{"formula": "Ba2CuO3", "sg": "Immm", "xc": "DFT-r2SCAN", "density of electronic states g(E) within roughly 0.2 eV on either side of the Fermi level [states/eV per atom]": 0.116}
{"formula": "Hf4Se5S3", "sg": "Pm, no. 6", "case": "Pm ordering, 46% unlike pairs", "xc": "PET-OMAD-S+D3(BJ) (machine-learned potential)", "energy relative to the Pm ordering with 54% unlike pairs [meV per atom]": -0.500}
{"formula": "CaCr2In4", "sg": "I4/mmm", "xc": "DFT-PBEsol", "remark": "not the ground state", "mean atomic volume [Å³ per atom]": 21.0}
{"formula": "Al2CoIr2VTi2", "sg": "I-4, no. 82", "xc": "DFT-r2SCAN", "net spin moment [μB/atom]": 0.50}
{"formula": "CoV4Nb", "sg": "F-43m, no. 216", "xc": "DFT-PBEsol", "elastic stiffness coefficient c44 [GPa]": 62.60, "largest atomic spin magnetic moment [Bohr magnetons]": 1.219, "Hill-averaged Poisson ratio": 0.352, "polycrystalline P-wave velocity [km/s]": 6.002, "transverse wave speed cT in a polycrystalline solid [km/s]": 2.866, "Debye temperature (elastic) [K]": 401.8}
{"formula": "V2CoIn", "sg": "Immm", "xc": "DFT-PBEsol", "density of electronic states g(E) within roughly 0.2 eV on either side of the Fermi level [states/eV per atom]": 1.054, "Fermi velocity averaged over the Fermi surface [10⁵ m/s]": 2.241}
{"formula": "Rb2SiSb2", "sg": "Ibam, no. 72", "case": "under biaxial strain of +0.5% in the (010) plane", "xc": "DFT-HSE06", "lattice parameter along the a axis [Å]": 7.712, "b-axis length [Å]": 14.65, "lattice parameter c [Å]": 7.068, "density [g/cm^3]": 3.681, "⟨dNN⟩ [Å]": 3.052, "minimum distance from Si to its nearest neighbors [Å]": 2.608}
{"formula": "C20H8N2S4", "sg": "P2_1, no. 4", "case": "at a pressure of 3 GPa", "xc": "rVV10", "remark": "without LO-TO splitting", "top zone-centre optical mode [cm-1]": 3209}
{"formula": "AlMg2Si2", "sg": "Immm, no. 71", "case": "ε_[010] = +1.6%, uniaxial", "xc": "N12-SX", "computed band gap [eV]": 0.00}
{"formula": "Sc3Mn2Pd", "sg": "P4/mmm", "xc": "DFT-r2SCAN", "net spin moment [μB/atom]": 0.81}
{"formula": "zincblende BeS", "sg": "F-43m, no. 216", "xc": "DFT-HSE06", "average electron effective mass [m₀]": 0.35}
{"formula": "PtRhMo2", "sg": "Cmmm, no. 65", "xc": "TPSS", "density of electronic states g(E) within roughly 0.2 eV on either side of the Fermi level [states/eV per atom]": 0.730, "Fermi velocity averaged over the Fermi surface [10⁵ m/s]": 4.665}
{"formula": "Sn4Pd", "sg": "Ccce, no. 68", "case": "under biaxial strain of +3% in the (001) plane", "xc": "DFT (LDA)", "computed band gap [eV]": 0.00}
{"formula": "CdPb3SSe3", "sg": "Imm2, no. 44", "xc": "r2SCAN+rVV10", "average electron effective mass [m₀]": 0.42}
{"formula": "MnLi3Zn4", "sg": "P4/mmm", "xc": "TPSS", "density of electronic states g(E) within roughly 0.2 eV on either side of the Fermi level [states/eV per atom]": 0.360, "spin polarisation of the electronic states near the Fermi level [%]": -18.09, "largest atomic spin magnetic moment [Bohr magnetons]": 2.902}
{"formula": "TiHf2SiC4", "sg": "P3m1, no. 156", "case": "P3m1 ordering, 30% unlike pairs", "xc": "DFT-r2SCAN", "average electron effective mass [m₀]": 0.71}
{"formula": "MgGeO3", "sg": "P2_1/m, no. 11", "xc": "HSE06+D3", "computed band gap [eV]": 5.21, "observed": "MgGeO3 (Pbca): optical gap = 5.68 eV (polycrystal, 295 K, diffuse reflectance)"}
{"formula": "vacancy-ordered double perovskite Rb2SeBr6", "sg": "Fm-3m", "xc": "SevenNet-l3i5 (machine-learned potential)", "mean atomic volume [Å³ per atom]": 35.6}
{"formula": "Bi2Ca4BaO2", "sg": "Pmm2, no. 25", "xc": "HLE17", "hole effective mass (harmonic mean over directions) [m₀]": 0.261}
{"formula": "Ti2LaNaO6", "sg": "P4/mmm, no. 123", "case": "ε_[110] = +1.6%, uniaxial", "xc": "DFT-PBEsol", "strain-induced change in total energy [meV per atom]": 2.323, "σ (uniaxial, tension positive) [GPa]": 4.067}
{"formula": "Cd4ZnHgTe6", "sg": "P1", "xc": "DFT-HSE06", "lattice parameter along the a axis [Å]": 7.949, "b-axis length [Å]": 7.946, "lattice parameter c [Å]": 7.953, "density [g/cm^3]": 5.995, "⟨dNN⟩ [Å]": 2.766}
{"formula": "Ga2CrTi2", "sg": "P4/mbm, no. 127", "xc": "PBEsol+SOC", "density of electronic states g(E) within roughly 0.2 eV on either side of the Fermi level [states/eV per atom]": 0.915, "largest atomic spin magnetic moment [Bohr magnetons]": 2.166, "largest orbital moment magnitude on any atom [Bohr magnetons]": 0.017}
{"formula": "WMoSSe3", "sg": "Pm", "case": "-1.6% uniaxial strain along [010]", "xc": "mBJ", "remark": "doubtful", "average electron effective mass [m₀]": 0.66}
{"formula": "AlNi5Se2", "sg": "I4/mmm, no. 139", "case": "(001) biaxial strain, ε∥ = +2.25%, ε⊥ = 0", "xc": "rev-vdW-DF2", "reflectivity R(λ = 589 nm) [%]": 59.61, "refractive index at 589 nm": 2.649, "imaginary refractive index (589 nm)": 3.595, "refractive index at 193 nm": 1.721, "imaginary refractive index (193 nm)": 1.590}
{"formula": "Sb2SnTeSe4", "sg": "P1", "xc": "DFT-PBEsol", "hole effective mass (harmonic mean over directions) [m₀]": 0.508}
{"formula": "Sb2S3", "sg": "R-3c, no. 167", "xc": "mBJ", "computed band gap [eV]": 1.59, "observed": "Sb2S3 (orthorhombic stibnite, Pnma): band gap = 1.7 eV (single crystal, optical absorption)"}
{"formula": "SnTeS4", "sg": "P2/m, no. 10", "case": "[100], [010] shear strain component = +3%", "xc": "HSE06+D3", "average electron effective mass [m₀]": 0.45}
{"formula": "HfBi2CaO6", "sg": "P-6m2, no. 187", "xc": "mBEEF", "average electron effective mass [m₀]": 0.71}
{"formula": "Al2InP2As", "sg": "P3m1, no. 156", "case": "cell parameters taken from GaAl2P2As", "xc": "DFT-HSE06", "average electron effective mass [m₀]": 0.38}
{"formula": "Cu4PtU", "sg": "F-43m, no. 216", "xc": "DFT-PBEsol", "remark": "doubtful: the gap is so narrow that the bands may be crossed or inverted", "computed minimum direct band gap [eV]": 0.208}
{"formula": "NaCaIrH6", "sg": "P4/nmm", "xc": "DFT-PBEsol", "average electron effective mass [m₀]": 0.52}
{"formula": "SnAsSe", "sg": "Pnna, no. 52", "xc": "DFT-HSE06", "computed band gap [eV]": 1.88}